Measurements on unstrained AuSn (P63/mmc) find a volume of 22.35 Å³/atom (diffraction). According to PET-MAD-S 1.6 (machine-learned potential), yuanjiangite (AuSn) (-1% uniaxial strain along [0001]) has a volume of 22.9 A^3/atom.

According to DFT-HSE06, SbInF6 in R-3 (remark: doubtful: it relaxed to a cell whose proportions differ from the given one's by over 8%) has a volume of 19.2 A^3/atom.

At the PET-OMat-S (machine-learned potential) level, NiRu3Co4 in #21 shows a volume of 11.9 A^3/atom.

At the PET-OMat-S (machine-learned potential) level, MgLaNi2Ga2 in #164 shows a volume of 18.3 A^3/atom.